compound	symmetry	experimental value	method	remark	result
ZnO(11$\bar{2}$0) [P6$_{3}$mc]/Ba$_{5}$Ta$_{4}$O$_{15}$(0001) [P$\bar{3}$m1] junction	-	-	r2SCAN+rVV10	-	work of interfacial separation 0.869 J m⁻²; closest atomic contact across the interface 2.04 Å; interface dipole 2.33 eV
HoPtAl	#189	-	r2SCAN meta-GGA	-	energy released on reaction with solid magnesium 0.00 eV per Mg atom; first-step mass gain due to Mg uptake 0.0 %
TiAl(101) [P4/mmm] contact to AlGaN$_{2}$(100) [Pmc2$_{1}$] [wurtzite (11-20)]	-	-	r2SCAN+rVV10 with HSE06 band edges	this method failed a lab check: a barrier's change between two metals on one substrate	n-type SBH 1.75 eV; p-type SBH 2.63 eV
P42/mnm TiO2(101) on C2/m ZnV2O6(001)	-	-	r2SCAN+rVV10	-	work of interfacial separation 1.41 J m⁻²; closest atomic contact across the interface 1.86 Å; interface dipole 0.935 eV
SrF$_{2}$(110) [Fm$\bar{3}$m]/ZnCr$_{2}$O$_{4}$(110) [Fd$\bar{3}$m] junction	-	-	r2SCAN+rVV10	-	work of interfacial separation 1.04 J m⁻²; closest atomic contact across the interface 2.03 Å; interface dipole -2.17 eV
P-3m1 La2O3(01-11) on Fd-3m Ge(111), fit 2	-	-	r2SCAN+rVV10	-	work of interfacial separation 1.49 J m⁻²; closest atomic contact across the interface 1.86 Å; interface dipole -2.37 eV
ZrO$_{2}$(110) [P2$_{1}$/c]/LuNbO$_{4}$(010) [C2/c] junction	-	-	r2SCAN+rVV10	-	work of interfacial separation 1.38 J m⁻²; closest atomic contact across the interface 2.13 Å; interface dipole -0.805 eV
PbGe2O6	P-31m	-	r2SCAN meta-GGA	-	E$_{f}$ -1.54 eV per atom
Mo$_{2}$C(010) [Pbcn]/GaN(10$\bar{1}$0) [P6$_{3}$mc] junction	-	-	r2SCAN+rVV10	-	closest atomic contact across the interface 2.00 Å; interface dipole 0.346 eV
CaSnO$_{3}$/AgNbO$_{3}$ interface grown on Y$_{0.5}$Bi$_{0.5}$ScO$_{3}$(001)	-	-	a dielectric-dependent hybrid+SOC	this method failed a lab check: barrier for electrons	conduction-band edge of AgNbO$_{3}$ above that of CaSnO$_{3}$ -1.10 eV
Ge(110) with a Ti overlayer	-	-	r2SCAN meta-GGA	-	interfacial energy σ -1.49 J m⁻²
MgSe(100) [Fm$\bar{3}$m]/La$_{2}$GeI$_{2}$(0001) [R$\bar{3}$m] stack, coincidence cell 2	-	-	r2SCAN+rVV10 with HSE06 band edges	-	valence-band edge of MgSe above that of La$_{2}$GeI$_{2}$ -0.215 eV; conduction-band edge of MgSe above that of La$_{2}$GeI$_{2}$ 1.69 eV
CuI(100) [F$\bar{4}$3m]/SrS$_{2}$(001) [I4/mcm] junction, coincidence cell 2	-	-	r2SCAN+rVV10	-	work of interfacial separation 1.30 J m⁻²; closest atomic contact across the interface 2.20 Å; interface dipole -0.411 eV
BeTe(001) with a Gd overlayer	-	-	r2SCAN with HSE06 band edges	this method failed a lab check: a barrier's change between two contacts on one III–V crystal; this method failed a lab check: a barrier's change between two nitrides or other such compounds on Si or Ge; 4f levels left out	n-type SBH 1.28 eV; p-type SBH 1.13 eV
CdCl$_{2}$(0001) [R$\bar{3}$m]/ThO$_{2}$(111) [Fm$\bar{3}$m] junction	-	-	r2SCAN+rVV10	-	work of interfacial separation 0.417 J m⁻²; closest atomic contact across the interface 3.27 Å; interface dipole -0.359 eV
TeO3	P-31c	TeO3 (R-3c): volume 11.27 Å³/atom (diffraction)	r2SCAN+rVV10	-	volume per atom 11.0 Å^3/atom
WO$_{3}$(001) [P4/nmm]/KF(100) [Fm$\bar{3}$m] stack	-	-	r2SCAN+rVV10 with HSE06 band edges	-	valence-band edge of WO$_{3}$ above that of KF -0.817 eV; conduction-band edge of WO$_{3}$ above that of KF -7.55 eV
CaF$_{2}$(111) [Fm$\bar{3}$m]/CdBr$_{2}$(0001) [P6$_{3}$mc] [4H polytype] stack	-	-	r2SCAN+rVV10 with HSE06 band edges	-	valence-band edge of CaF$_{2}$ above that of CdBr$_{2}$ -1.29 eV; conduction-band edge of CaF$_{2}$ above that of CdBr$_{2}$ 4.31 eV
LaAlO$_{3}$(110) [Pm$\bar{3}$m]/CdTe(110) [F$\bar{4}$3m] junction	-	-	r2SCAN+rVV10	-	work of interfacial separation 0.441 J m⁻²; closest atomic contact across the interface 2.22 Å; interface dipole -0.738 eV
Fm-3m VN(100) on P63/mmc ScTe(10-11)	-	-	r2SCAN+rVV10	-	work of interfacial separation 1.72 J m⁻²; closest atomic contact across the interface 2.10 Å; Φ(VN) − Φ(ScTe) 0.144 eV
BeO(10$\bar{1}$0) [P6$_{3}$mc]/TlSe(211) [I4/mcm] junction, coincidence cell 2	-	-	r2SCAN+rVV10	-	work of interfacial separation 0.584 J m⁻²; closest atomic contact across the interface 2.47 Å; interface dipole 0.0552 eV
ZnO(10$\bar{1}$0) [P6$_{3}$mc]/CdP$_{2}$(010) [Pna2$_{1}$] stack, coincidence cell 4	-	-	r2SCAN+rVV10 with HSE06 band edges	-	valence-band edge of ZnO above that of CdP$_{2}$ -2.46 eV; conduction-band edge of ZnO above that of CdP$_{2}$ -2.06 eV
TaIr$_{3}$(100) [Pm$\bar{3}$m]/Fe(100) [Im$\bar{3}$m] junction	-	-	r2SCAN+rVV10	-	work of interfacial separation 6.29 J m⁻²; closest atomic contact across the interface 2.57 Å; Φ(TaIr$_{3}$) − Φ(Fe) 1.30 eV
YSc$_{2}$Te$_{3}$	#194	-	r2SCAN+rVV10	-	rigidity modulus 43 GPa; Young's modulus 105 GPa
SrF$_{2}$(111) [Fm$\bar{3}$m]/BaZrO$_{3}$(100) [Pm$\bar{3}$m] junction, coincidence cell 3	-	-	r2SCAN+rVV10	-	work of interfacial separation 0.699 J m⁻²; closest atomic contact across the interface 2.21 Å; interface dipole -0.239 eV
NaF(100) [Fm$\bar{3}$m]/MgH$_{2}$(100) [P4$_{2}$/mnm] junction, coincidence cell 3	-	-	r2SCAN+rVV10	-	work of interfacial separation 0.272 J m⁻²; closest atomic contact across the interface 1.99 Å; interface dipole -2.10 eV
CdSe(0001) with an Ag overlayer	-	-	r2SCAN meta-GGA	-	interfacial energy σ 0.562 J m⁻²
BaZrO$_{3}$(110) [Pm$\bar{3}$m]/Ba$_{4}$Ta$_{2}$O$_{9}$(0001) [P6$_{3}$/m] junction, coincidence cell 2	-	-	r2SCAN+rVV10	-	work of interfacial separation 0.659 J m⁻²; closest atomic contact across the interface 2.47 Å; interface dipole 2.08 eV
C2/m TaAs2(20-1) on F-43m BeTe(110)	-	-	r2SCAN+rVV10	-	closest atomic contact across the interface 2.25 Å; interface dipole 0.812 eV
P42/mnm GeO2(101) on Pbam Ca2SnO4(111)	-	-	r2SCAN+rVV10	-	work of interfacial separation 1.41 J m⁻²; closest atomic contact across the interface 1.88 Å; interface dipole 2.48 eV
MgI$_{2}$(0001) [P$\bar{3}$m1]/AlInAs$_{2}$(100) [P$\bar{4}$m2] [zincblende (110)] stack	-	-	r2SCAN+rVV10 with HSE06 band edges	-	valence-band edge of MgI$_{2}$ above that of AlInAs$_{2}$ -1.48 eV; conduction-band edge of MgI$_{2}$ above that of AlInAs$_{2}$ 1.26 eV
LuB$_{3}$	#51	-	r2SCAN meta-GGA	-	K$_{0}$ 186 GPa